Computed values

ordered Cd0.5Mg0.5S0.25Te0.75 (P3m1) by PBEsol → frequency of the lowest Γ-point optical mode (negative values denote imaginary frequencies) 23.58 cm-1
Sr2TiO4 (Pbam), on the lattice of Sr2HfO4 by HSE06 → calculated minimum direct band gap 4.181 eV
stannite Cu2HgSiTe4 (I-42m) by PET-OMAD-S (machine-learned potential) → volume per atom 27.5 Å³ per atom
LiFeBr4 (Cmmm) by LDA → largest on-site spin moment 3.547 μ_B
RbTaO3 (Pm-3m) by PBEsol (remark: without LO-TO splitting) → highest phonon wavenumber at q = 0 (without LO–TO splitting) 490 cm-1
CsCl-type RuSi (Pm-3m), +2.25% shear strain between [110] and [001] by PBEsol → DOS within ~0.2 eV of EF 0.110 states/eV per atom, E_strain 1.696 meV per atom, τ_shear 2.007 GPa
CsLi2Bi (Pmmn) by PBEsol → Hill shear modulus 9.35 GPa, E_VRH 23.26 GPa, Γ-point frequency of the computational cell's topmost phonon branch 373.2 cm-1, polycrystalline Poisson's ratio ν (Hill average) 0.243, polycrystalline P-wave velocity 2.462 km s⁻¹, shear sound speed (polycrystalline) 1.434 km s⁻¹
CsCl2 (C2/m) by PBEsol → formation energy from the elements -1.45 eV/atom
K2HfBr6 (C2/m) by r2SCAN → static k value 8.2
Al5N2As3 (R3m), at 3 GPa by HSE06 → DOS within ~0.2 eV of EF 0.028 states/eV per atom
CdSnZn2Te4 (I-4), -1.5% uniaxial strain along [001] by HSE06 → volume per atom 34.3 Å³ per atom
ZnCdHfO4 (Amm2) by r2SCAN → density ρ 7.748 g cm⁻³, mean nearest-neighbour distance 2.022 Å, a-axis lattice constant 3.259 Å, length of lattice vector b 5.757 Å, length of lattice vector c 9.601 Å, mean bond length at the Zn site for 4-fold coordination 2.038 Å
MgCdZnO3 (Imm2) by r2SCAN → a-axis lattice constant 3.322 Å, length of lattice vector b 3.332 Å, length of lattice vector c 14.26 Å, density ρ 5.261 g cm⁻³, mean nearest-neighbour distance 2.013 Å
Bi2S2Se (R-3m) by PET-MAD-S 1.6+D3(BJ) (machine-learned potential) → bulk modulus B0 36 GPa
Sr2CaFe3Si6 (C2/m) by r2SCAN → volume per atom 18.2 Å³ per atom
TiPtHg (P4/nmm), +1.2% shear strain between [100] and [001] by LDA (VWN) → DOS within ~0.2 eV of EF 0.933 states/eV per atom
MoCu2 (I4/mmm) by HSE06 → volume per atom 13.0 Å³ per atom
Zr4CdGa (I422), +2% uniaxial strain along [110], other dimensions held by HSE06 (remark: without LO-TO splitting) → highest phonon wavenumber at q = 0 (without LO–TO splitting) 264 cm-1
ScN (P-6m2) by r2SCAN → volume per atom 11.8 Å³ per atom; vs lab value: ScN (Fm-3m): volume = 10.94 Å³/atom (diffraction)
Ge3Si2C (I-4m2), +1% biaxial strain in the (001) plane by r2SCAN → volume per atom 18.2 Å³ per atom
MgBeCd4Se2Te4 (C2) by PBEsol → hole conductivity effective mass (directional harmonic mean) 0.220 m_e, Hill shear modulus 16.50 GPa, E_VRH 44.21 GPa, Γ-point frequency of the computational cell's topmost phonon branch 426.7 cm-1, formation energy referenced to the Imm2 phases of BeCd2SeTe2 and MgCd2SeTe2 -11.54 meV per atom, polycrystalline Poisson's ratio ν (Hill average) 0.340
L10 FePt, +2% uniaxial strain along [100] by HSE06 (remark: without LO-TO splitting) → highest phonon wavenumber at q = 0 (without LO–TO splitting) 237 cm-1
ZnGa2Te2Se2 (C2) by HSE06 → volume per atom 27.8 Å³ per atom
diamond cubic Sn by HISS (remark: without LO-TO splitting) → highest phonon wavenumber at q = 0 (without LO–TO splitting) 203 cm-1; vs lab value: Sn (alpha (diamond cubic), Fd-3m): highest zone-centre phonon = 196.7 cm⁻¹ (film, 300 K, Raman mapping)
MgZrCo4 (F-43m) by MS0 → DOS within ~0.2 eV of EF 0.514 states/eV per atom, spin polarization ratio near the Fermi energy 23.06 %, largest on-site spin moment 0.874 μ_B
CaZnGa2Al (I-4m2) by PBEsol → DOS within ~0.2 eV of EF 0.207 states/eV per atom, Hill shear modulus 50.86 GPa, E_VRH 121.8 GPa, elastic stiffness coefficient c11 129.3 GPa, elastic stiffness coefficient c12 27.53 GPa, elastic stiffness coefficient c13 33.67 GPa
Sr2MgSb2 (Cmc2_1) by PBEsol → electron effective mass 0.28 m_e
Cu3Si (I4/mmm) by vdW-DF-cx → DOS within ~0.2 eV of EF 0.243 states/eV per atom, mean Fermi speed 8.827 10⁵ m/s
Sr3MgCo2O6 (C2) by r2SCAN (remark: not the ground state) → mean bond length at the Mg site for 4-fold coordination 1.937 Å, mean bond length at the Co site for 4-fold coordination 1.961 Å
Ga2AlPAs2 (I-4m2), +0.8% biaxial strain in the (001) plane by PET-OMAD-S (machine-learned potential) → average lattice thermal conductivity at room temperature 31.30 W/(m K), κL (⊥ c, 300 K) 35.04 W/(m K), average lattice thermal conductivity of the isotopically pure crystal at room temperature 31.91 W/(m K)
Ti2Ge5C7 (R3m), +1.2% biaxial strain in the (0001) plane by r2SCAN0 → calculated minimum direct band gap 3.171 eV
ordered Sn0.25Ge0.75S2 (C2/m) by r2SCAN+D3(BJ)-ATM+SOC → calculated minimum direct band gap 1.077 eV